First-principles data

Calculations on GaAlB3N5 [R3m] (+0.75% biaxial strain in the (11-20) plane) with PET-OMat-S (machine-learned potential) yield an average volume per atom of 8.1 Å^3/atom. With PBE, we obtain for ordered AlP0.2As0.4Sb0.4 [Cm] (-2.4% uniaxial strain along [001]) an average volume per atom of 25.0 Å^3/atom. Experimentally, unstrained SrF2 (Fm-3m) has a volume of 15.54 Å³/atom (diffraction). With PBEsol, we obtain for strontiofluorite (SrF2) (-1.2% biaxial strain in the (110) plane) an average volume per atom of 15.8 Å^3/atom. With PBE, we obtain for In5IrLa [P4/mmm] an average volume per atom of 25.0 Å^3/atom. With rev-vdW-DF2, we obtain for GeBi4Te7 [P-3m1] an average volume per atom of 33.3 Å^3/atom. Calculations on defect chalcopyrite In2ZnTe4 (+0.5% biaxial strain in the (001) plane) with LDA yield an average volume per atom of 31.9 Å^3/atom. With PBEsol, we obtain for Ta2Zr3 [P3m1] an average volume per atom of 20.3 Å^3/atom. Calculations on ordered AlP0.5As0.5 [R3m] with GFN1-xTB (tight binding) yield an average volume per atom of 21.4 Å^3/atom. Calculations on Ni3CoGe2Si2 [Pm] with MACE-MPA-0 (machine-learned potential) yield an average volume per atom of 12.7 Å^3/atom. With PBE+D3(BJ), we obtain for InAuI4 [C2/m] an average volume per atom of 34.9 Å^3/atom. Measurements on HgS (F-43m) find a volume of 25.05 Å³/atom (diffraction). Calculations on β-HgS [F-43m] with r2SCAN yield an average volume per atom of 26.3 Å^3/atom. Experiment gives Si (Ia-3) a volume of 18.26 Å³/atom (diffraction). With WC, we obtain for Si [Ia-3] an average volume per atom of 18.1 Å^3/atom.